DFT results

Formula; Space group; Functional; Remark; Result; expt.
monoclinic Gd4B4O11F2; No. 15; r2SCAN; -; "high-frequency edge of the phonon DOS 1398 cm⁻¹; highest LO phonon frequency at Γ 1398 cm⁻¹; DOS-weighted average phonon frequency ω_av 487 cm⁻¹; Debye temperature θ_D from the average phonon frequency 934 K; largest phonon DOS gap 105 cm⁻¹; zero-point energy 90.5 meV atom⁻¹"; -
triclinic Tl2SiSe3; No. 2; r²SCAN+rVV10; -; "high-frequency edge of the phonon DOS 467 cm⁻¹; highest LO phonon frequency at Γ 467 cm⁻¹; DOS-weighted average phonon frequency ω_av 137 cm⁻¹; Debye temperature θ_D from the average phonon frequency 262 K; largest phonon DOS gap 80 cm⁻¹; zero-point energy 25.4 meV atom⁻¹"; -
Y3Au3Sb4; I-43d; r2SCAN; -; "high-frequency edge of the phonon DOS 174 cm⁻¹; DOS-weighted average phonon frequency ω_av 110 cm⁻¹; Debye temperature θ_D from the average phonon frequency 211 K; largest phonon DOS gap 14 cm⁻¹; zero-point energy 20.5 meV atom⁻¹; gravimetric heat capacity at constant volume (298 K) 0.181 kJ/(kg K)"; -
orthorhombic Cu2SiTe2Se; No. 36; r2SCAN; -; "high-frequency edge of the phonon DOS 379 cm⁻¹; highest LO phonon frequency at Γ 371 cm⁻¹; DOS-weighted average phonon frequency ω_av 156 cm⁻¹; Debye temperature θ_D from the average phonon frequency 300 K; largest phonon DOS gap 80 cm⁻¹; zero-point energy 29.1 meV atom⁻¹"; -
YAgTeS; R-3m; r²SCAN+rVV10; -; "high-frequency edge of the phonon DOS 314 cm⁻¹; highest LO phonon frequency at Γ 308 cm⁻¹; DOS-weighted average phonon frequency ω_av 136 cm⁻¹; Debye temperature θ_D from the average phonon frequency 262 K; largest phonon DOS gap 27 cm⁻¹; zero-point energy 25.4 meV atom⁻¹"; -
α-quartz BeF2; -; r2SCAN; -; "high-frequency edge of the phonon DOS 995 cm⁻¹; highest LO phonon frequency at Γ 995 cm⁻¹; DOS-weighted average phonon frequency ω_av 463 cm⁻¹; Debye temperature θ_D from the average phonon frequency 889 K; largest phonon DOS gap 58 cm⁻¹; zero-point energy 86.2 meV atom⁻¹"; BeF2 (amorphous): Debye temperature 390 K (low-temperature limit)
monoclinic strontium thulium tantalum oxide Sr2TmTaO6; No. 14; r2SCAN; -; "high-frequency edge of the phonon DOS 815 cm⁻¹; DOS-weighted average phonon frequency ω_av 299 cm⁻¹; Debye temperature θ_D from the average phonon frequency 574 K; largest phonon DOS gap 112 cm⁻¹; zero-point energy 55.6 meV atom⁻¹; gravimetric heat capacity at constant volume (298 K) 0.328 kJ/(kg K)"; -
tetragonal barium scandium oxide Ba2Sc2O5; No. 123; r2SCAN; -; "high-frequency edge of the phonon DOS 800 cm⁻¹; highest LO phonon frequency at Γ 800 cm⁻¹; DOS-weighted average phonon frequency ω_av 282 cm⁻¹; Debye temperature θ_D from the average phonon frequency 540 K; largest phonon DOS gap 78 cm⁻¹; zero-point energy 52.4 meV atom⁻¹"; -
orthorhombic WRu3 intermetallic; No. 59; r2SCAN; -; "high-frequency edge of the phonon DOS 253 cm⁻¹; DOS-weighted average phonon frequency ω_av 172 cm⁻¹; Debye temperature θ_D from the average phonon frequency 329 K; largest phonon DOS gap 0 cm⁻¹; zero-point energy 31.9 meV atom⁻¹; gravimetric heat capacity at constant volume (298 K) 0.193 kJ/(kg K)"; -
orthorhombic sodium silver antimonide Na2AgSb; No. 63; r²SCAN+rVV10; -; "high-frequency edge of the phonon DOS 218 cm⁻¹; highest LO phonon frequency at Γ 218 cm⁻¹; DOS-weighted average phonon frequency ω_av 115 cm⁻¹; Debye temperature θ_D from the average phonon frequency 220 K; largest phonon DOS gap 0 cm⁻¹; zero-point energy 21.3 meV atom⁻¹"; -
CaCoGe2O6; C2/c; r²SCAN+U; -; "high-frequency edge of the phonon DOS 886 cm⁻¹; highest LO phonon frequency at Γ 862 cm⁻¹; DOS-weighted average phonon frequency ω_av 378 cm⁻¹; Debye temperature θ_D from the average phonon frequency 726 K; largest phonon DOS gap 159 cm⁻¹; zero-point energy 70.3 meV atom⁻¹"; -
monoclinic C10H22MgO2; No. 15; r²SCAN+rVV10; -; "high-frequency edge of the phonon DOS 3119 cm⁻¹; DOS-weighted average phonon frequency ω_av 1283 cm⁻¹; Debye temperature θ_D from the average phonon frequency 2462 K; largest phonon DOS gap 1363 cm⁻¹; zero-point energy 238.6 meV atom⁻¹; gravimetric heat capacity at constant volume (298 K) 1.45 kJ/(kg K)"; -
La3SnO3; C2/m; r2SCAN; "has imaginary modes; may be too low, without LO-TO splitting"; high-frequency edge of the phonon DOS 471 cm⁻¹; -
cubic Y2O3; -; r2SCAN; -; "high-frequency edge of the phonon DOS 620 cm⁻¹; highest LO phonon frequency at Γ 620 cm⁻¹; DOS-weighted average phonon frequency ω_av 321 cm⁻¹; Debye temperature θ_D from the average phonon frequency 615 K; largest phonon DOS gap 33 cm⁻¹; zero-point energy 59.6 meV atom⁻¹"; Debye temperature 487.1 K (cubic, polycrystal, 298 K, from elastic constants, resonance)
rhombohedral MnZr4P6O24; No. 148; r²SCAN+U; -; "high-frequency edge of the phonon DOS 1274 cm⁻¹; highest LO phonon frequency at Γ 1270 cm⁻¹; DOS-weighted average phonon frequency ω_av 487 cm⁻¹; Debye temperature θ_D from the average phonon frequency 934 K; largest phonon DOS gap 278 cm⁻¹; zero-point energy 90.6 meV atom⁻¹"; -
RbGaH2AsO4F3; C2/c; r2SCAN; -; "high-frequency edge of the phonon DOS 3279 cm⁻¹; highest LO phonon frequency at Γ 3279 cm⁻¹; DOS-weighted average phonon frequency ω_av 552 cm⁻¹; Debye temperature θ_D from the average phonon frequency 1060 K; largest phonon DOS gap 1954 cm⁻¹; zero-point energy 102.7 meV atom⁻¹"; -
tetragonal PdBi2 intermetallic; No. 139; r²SCAN+rVV10; -; "high-frequency edge of the phonon DOS 112 cm⁻¹; DOS-weighted average phonon frequency ω_av 70 cm⁻¹; Debye temperature θ_D from the average phonon frequency 135 K; largest phonon DOS gap 0 cm⁻¹; zero-point energy 13.1 meV atom⁻¹; gravimetric heat capacity at constant volume (298 K) 0.141 kJ/(kg K)"; Debye temperature 136 K (calorimetric, low-temperature specific heat)
orthorhombic CsBF4; No. 62; r2SCAN; -; "high-frequency edge of the phonon DOS 1154 cm⁻¹; highest LO phonon frequency at Γ 1154 cm⁻¹; DOS-weighted average phonon frequency ω_av 382 cm⁻¹; Debye temperature θ_D from the average phonon frequency 733 K; largest phonon DOS gap 252 cm⁻¹; zero-point energy 71.0 meV atom⁻¹"; -
CsLuS2; P63/mmc; r²SCAN+rVV10; -; "high-frequency edge of the phonon DOS 297 cm⁻¹; highest LO phonon frequency at Γ 297 cm⁻¹; DOS-weighted average phonon frequency ω_av 157 cm⁻¹; Debye temperature θ_D from the average phonon frequency 301 K; largest phonon DOS gap 42 cm⁻¹; zero-point energy 29.2 meV atom⁻¹"; -
monoclinic Cs3BAs2; No. 15; r²SCAN+rVV10; -; "high-frequency edge of the phonon DOS 1025 cm⁻¹; highest LO phonon frequency at Γ 1025 cm⁻¹; DOS-weighted average phonon frequency ω_av 155 cm⁻¹; Debye temperature θ_D from the average phonon frequency 298 K; largest phonon DOS gap 652 cm⁻¹; zero-point energy 28.9 meV atom⁻¹"; -
rhombohedral barium strontium iridium oxide Ba3SrIrO6; No. 167; r2SCAN; may be too low, without LO-TO splitting; high-frequency edge of the phonon DOS 558 cm⁻¹; -
orthorhombic cesium sulfide Cs2S2; No. 71; r²SCAN+rVV10; -; "high-frequency edge of the phonon DOS 486 cm⁻¹; DOS-weighted average phonon frequency ω_av 120 cm⁻¹; Debye temperature θ_D from the average phonon frequency 230 K; largest phonon DOS gap 315 cm⁻¹; zero-point energy 22.3 meV atom⁻¹; gravimetric heat capacity at constant volume (298 K) 0.289 kJ/(kg K)"; -
scheelite-type ReKO4; -; r2SCAN; -; "high-frequency edge of the phonon DOS 999 cm⁻¹; DOS-weighted average phonon frequency ω_av 358 cm⁻¹; Debye temperature θ_D from the average phonon frequency 687 K; largest phonon DOS gap 533 cm⁻¹; zero-point energy 66.6 meV atom⁻¹; gravimetric heat capacity at constant volume (298 K) 0.393 kJ/(kg K)"; -
tetragonal MgTiNi2Bi2 intermetallic; No. 122; r2SCAN; -; "high-frequency edge of the phonon DOS 259 cm⁻¹; highest LO phonon frequency at Γ 258 cm⁻¹; DOS-weighted average phonon frequency ω_av 168 cm⁻¹; Debye temperature θ_D from the average phonon frequency 323 K; largest phonon DOS gap 37 cm⁻¹; zero-point energy 31.3 meV atom⁻¹"; -
trigonal barium manganese iridium oxide BaMnIrO6; No. 149; r²SCAN+U; -; "high-frequency edge of the phonon DOS 715 cm⁻¹; DOS-weighted average phonon frequency ω_av 365 cm⁻¹; Debye temperature θ_D from the average phonon frequency 701 K; largest phonon DOS gap 97 cm⁻¹; zero-point energy 67.9 meV atom⁻¹; gravimetric heat capacity at constant volume (298 K) 0.351 kJ/(kg K)"; -
cubic silver zinc chromium sulfide AgZnCr4S8; No. 216; r2SCAN; -; "high-frequency edge of the phonon DOS 389 cm⁻¹; DOS-weighted average phonon frequency ω_av 230 cm⁻¹; Debye temperature θ_D from the average phonon frequency 441 K; largest phonon DOS gap 11 cm⁻¹; zero-point energy 42.8 meV atom⁻¹; gravimetric heat capacity at constant volume (298 K) 0.488 kJ/(kg K)"; -
monoclinic silver palladium zirconium fluoride AgPdZr2F11; No. 12; r2SCAN; has imaginary modes; "high-frequency edge of the phonon DOS 646 cm⁻¹; highest LO phonon frequency at Γ 646 cm⁻¹"; -
orthorhombic rubidium tin oxide Rb2SnO2; No. 19; r2SCAN; -; "high-frequency edge of the phonon DOS 624 cm⁻¹; highest LO phonon frequency at Γ 624 cm⁻¹; DOS-weighted average phonon frequency ω_av 194 cm⁻¹; Debye temperature θ_D from the average phonon frequency 372 K; largest phonon DOS gap 104 cm⁻¹; zero-point energy 36.1 meV atom⁻¹"; -
ilmenite-type ZnSnO3; R-3; r2SCAN; -; "high-frequency edge of the phonon DOS 650 cm⁻¹; highest LO phonon frequency at Γ 649 cm⁻¹; DOS-weighted average phonon frequency ω_av 344 cm⁻¹; Debye temperature θ_D from the average phonon frequency 660 K; largest phonon DOS gap 24 cm⁻¹; zero-point energy 64.0 meV atom⁻¹"; -
monoclinic Ge3Se2S; No. 12; r2SCAN; "has imaginary modes; may be too low, without LO-TO splitting"; high-frequency edge of the phonon DOS 231 cm⁻¹; -
VFe4AlSi2; R-3m; r2SCAN; -; "high-frequency edge of the phonon DOS 484 cm⁻¹; highest LO phonon frequency at Γ 455 cm⁻¹; DOS-weighted average phonon frequency ω_av 309 cm⁻¹; Debye temperature θ_D from the average phonon frequency 593 K; largest phonon DOS gap 0 cm⁻¹; zero-point energy 57.5 meV atom⁻¹"; -
tetragonal sodium neodymium oxide NaNdO2; No. 141; r2SCAN; -; "high-frequency edge of the phonon DOS 575 cm⁻¹; highest LO phonon frequency at Γ 570 cm⁻¹; DOS-weighted average phonon frequency ω_av 257 cm⁻¹; Debye temperature θ_D from the average phonon frequency 492 K; largest phonon DOS gap 0 cm⁻¹; zero-point energy 47.7 meV atom⁻¹"; -